Computed values

[r²SCAN] Hf5BN4 (Cmcm, no. 63): mean atomic volume = 11.8 Å^3/atom
[r2SCAN+rVV10] Ca4BiO(BO3)3 (Cm, no. 8): mean atomic volume = 12.6 Å^3/atom
[r²SCAN] BaCuS3 (P21, no. 4): mean atomic volume = 24.5 Å^3/atom
[r²SCAN] CsCl-type YMg: mean atomic volume = 27.8 Å^3/atom; vs experiment: volume = 27.37 Å³/atom (diffraction)
[r²SCAN] Cu3VSe4 (I-42m, no. 121): mean atomic volume = 20.7 Å^3/atom
[r²SCAN] KBe4P3 (P4/mmm): mean atomic volume = 15.7 Å^3/atom
[r²SCAN] Pt32B (Pm-3m, no. 221), non-spin-polarized: mean atomic volume = 15.1 Å^3/atom
[r²SCAN] Nd2As4O9 (P-1, no. 2): mean atomic volume = 15.9 Å^3/atom